First-principles data

Ga2AlPAs2 (I-4m2) / GW (G₀W₀@PBE) / theoretical band gap Eg: 1.96 eV
Al2PAs (R3m) / PET-OMat-S (machine-learned potential) / polycrystalline shear modulus in the Voigt-Reuss-Hill approximation: 42.78 GPa / Young's modulus E in the Hill approximation: 107.5 GPa / elastic stiffness coefficient c11: 138.4 GPa / elastic stiffness coefficient c12: 45.62 GPa / elastic stiffness coefficient c13: 37.00 GPa / elastic stiffness coefficient c33: 147.8 GPa
Ta3B2Si (P-3m1) / PBEsol / theoretical band gap Eg: 0.00 eV
Ge2SnSiO8 (P1), -2.25% biaxial strain in the (001) plane, other dimensions held / PBE / theoretical band gap Eg: 3.34 eV
Ga3PAs2 (Cm), -2% uniaxial strain along [010] / PBE (remark: without LO-TO splitting) / ω_max(Γ): 347 1/cm
GaAl4 (I4/mmm) / PBE (remark: doubtful) / DOS within ~0.2 eV of EF: 0.398 states/eV per atom
SrRuO3 (I4/mcm), -0.75% biaxial strain in the (001) plane / PBEsol / DOS within ~0.2 eV of EF: 0.539 states/eV per atom / electron spin polarization in an energy window around EF: -17.39 % / max. atomic spin moment ms: 1.099 μ_B / energy relative to the unstrained structure: 1.485 meV atom⁻¹ / average in-plane stress (tensile positive): -2.336 GPa; vs expt.: SrRuO3 (Pnma): ordered moment 1.4 μB (for Ru, at a low temperature, by neutron diffraction, on a powder)
beta-tridymite SiO2 (P63/mmc), +2.4% uniaxial strain along [11-20], other dimensions held / PBEsol (remark: doubtful) / harmonic average of the effective mass of holes over crystal directions: 1.473 mₑ
GeTe, free-standing 2D crystal / LDA / theoretical band gap Eg: 0.88 eV
Ga2Al2SiO8 (C2/m), -1.6% biaxial strain in the (001) plane / PBE / V/N: 10.0 Å3/atom
TiPBr, free-standing 2D crystal, +3% uniaxial strain in its plane, at right angles to a shortest lattice vector / PBEsol / energy relative to the unstrained structure: 10.47 meV atom⁻¹ / uniaxial stress (tension positive): 3.798 N/m
Pt3PdSi2 (Amm2), -2% biaxial strain in the (010) plane / PBEsol / unit-cell parameter a: 7.024 Å / b lattice parameter: 11.47 Å / c: 6.302 Å / density ρ: 14.67 g/cm³ / nearest-neighbor distance averaged over all atoms: 2.418 Å / shortest Pd–neighbor distance in the first coordination shell: 2.454 Å